* SrCaMnF6 [Aea2]: DFT-r2SCAN maximum site-projected spin moment 4.620 Bohr magnetons
* copper zinc oxide (CuZnO$_2$) [P-6m2]: DFT-PBE (remark: doubtful) maximum site-projected spin moment 0.111 Bohr magnetons
* mercury nickel fluoride (HgNiF$_4$) [P2$_1$/c]: DFT-r2SCAN maximum site-projected spin moment 1.750 Bohr magnetons
* Li2CoMn3O8 [R-3m], +1% uniaxial strain along [11-20]: DFT-PBE maximum site-projected spin moment 2.255 Bohr magnetons, E$_{strain}$ 0.590 meV atom⁻¹, uniaxial normal stress (compression negative) 1.919 GPa
* Mn$_2$Na$_2$PAs [P4mm], antiferromagnetic order between adjacent (100) planes: DFT-PBEsol maximum site-projected spin moment 3.123 Bohr magnetons, energy relative to the FM-initialized state -115.8 meV per Mn atom
* Co3InN [Pm-3m]: DFT-HSE06 maximum site-projected spin moment 1.112 Bohr magnetons
* Ti$_4$Mn$_2$O$_9$F$_2$ [C2/m]: PBE+U maximum site-projected spin moment 4.640 Bohr magnetons
* LaTeVO$_6$ [Cc]: DFT-r2SCAN maximum site-projected spin moment 1.790 Bohr magnetons
* Co-Ni-Cu compound Co$_{10}$NiCu [P3m1]: DFT-PBE maximum site-projected spin moment 1.766 Bohr magnetons
* Zn$_3$NiGe$_2$O$_8$ [Pmc2$_1$]: DFT-r2SCAN maximum site-projected spin moment 1.710 Bohr magnetons
* iron cobalt oxide (FeCoO$_2$) [P2/m], -2.25% (100) biaxial strain: DFT-PBEsol maximum site-projected spin moment 3.397 Bohr magnetons, mean biaxial stress (tension positive) -6.565 GPa
* FeCa$_2$SbO$_6$ [P2$_1$/m]: optB88-vdW (remark: not the ground state) maximum site-projected spin moment 3.717 Bohr magnetons
* Ce2YScO6 [P3m1], +4.5% shear strain between [0001] and [1-100]: DFT-PBEsol maximum site-projected spin moment 0.886 Bohr magnetons, E$_{strain}$ 6.269 meV atom⁻¹, shear stress 3.364 GPa
* yttrium silver chromium fluoride (Y$_2$Ag$_3$CrF$_{12}$) [P3]: PBE+U maximum site-projected spin moment 2.970 Bohr magnetons
* murashkoite (FeP): vdW-DF-C09 maximum site-projected spin moment 0.554 Bohr magnetons; vs experiment: ordered moment = 0.46 μB (MnP-type orthorhombic, helimagnetic, for Fe, neutron diffraction)
* Ba2NiCo2O6 [R-3m]: DFT-r2SCAN maximum site-projected spin moment 2.750 Bohr magnetons
* potassium calcium vanadium oxide (K$_2$CaV$_4$O$_{12}$) [P4/mmm]: DFT-r2SCAN maximum site-projected spin moment 0.000 Bohr magnetons
* europium barium titanium oxide (EuBaTi$_2$O$_6$) [P4/mmm]: DFT-PBEsol maximum site-projected spin moment 6.438 Bohr magnetons
* NiAs-type MnSe [P63/mmc], -2% biaxial strain in the (0001) plane: DFT-PBE maximum site-projected spin moment 3.881 Bohr magnetons, E$_{strain}$ 5.843 meV atom⁻¹, mean biaxial stress (tension positive) -2.024 GPa
* CrAgSSe [R3m], using the NaCrSSe cell parameters: mBJ maximum site-projected spin moment 2.853 Bohr magnetons
* SbFeO$_3$ [R3c], +1% (0001) biaxial strain: DFT-PBEsol maximum site-projected spin moment 3.461 Bohr magnetons, E$_{strain}$ 1.763 meV atom⁻¹, mean biaxial stress (tension positive) 2.360 GPa
* CrNbO4 [Cmmm], +1.5% uniaxial strain along [010]: DFT-HSE06 maximum site-projected spin moment 2.465 Bohr magnetons
* MnNBr [P-6m2], at 4 GPa: LDA+U (remark: not the ground state) maximum site-projected spin moment 4.055 Bohr magnetons
* Fe-Co-Ni compound FeCo$_2$Ni [P4/mmm], [100] axis strained uniaxially by -1%: DFT (LDA) maximum site-projected spin moment 2.393 Bohr magnetons, E$_{strain}$ 0.521 meV atom⁻¹, uniaxial normal stress (compression negative) -1.729 GPa
* Co-Ni-Cu compound Co$_2$NiCu$_2$ [P3m1], uniaxially strained by +1.5% along [0001], zero transverse strain: DFT-PBEsol maximum site-projected spin moment 1.632 Bohr magnetons, uniaxial normal stress (compression negative) 5.082 GPa
* MnSiCl$_6$ [R3]: rev-vdW-DF2 maximum site-projected spin moment 4.384 Bohr magnetons
* calcium nickel tungsten oxide (Ca$_2$NiWO$_6$) [I4/m], using the Sr$_2$NiWO$_6$ cell parameters: mBJ maximum site-projected spin moment 1.814 Bohr magnetons; vs experiment: unstrained Ca2NiWO6 (P21/c): ordered moment = 1.94 μB (for Ni, 10 K, neutron powder diffraction)
* NiRb$_2$P$_2$O$_7$ [Cm]: PBE+U maximum site-projected spin moment 1.840 Bohr magnetons
* TiNaSi$_2$O$_6$ pyroxene [C2/c], [100] axis strained uniaxially by +1.5%: DFT-PBEsol maximum site-projected spin moment 0.857 Bohr magnetons
* hafnium titanium tungsten oxide (Hf$_2$TiWO$_8$) [Pmmm], [100] axis strained uniaxially by +2.4%: DFT-PBEsol (remark: doubtful) maximum site-projected spin moment 0.694 Bohr magnetons, E$_{strain}$ 6.633 meV atom⁻¹
* gold indium chromium sulfide (AuInCr$_4$S$_8$) [F-43m], antiferromagnetic order between adjacent (001) planes: DFT (LDA) maximum site-projected spin moment 2.595 Bohr magnetons
* TaV2MoO6 [R3]: DFT (LDA) maximum site-projected spin moment 1.509 Bohr magnetons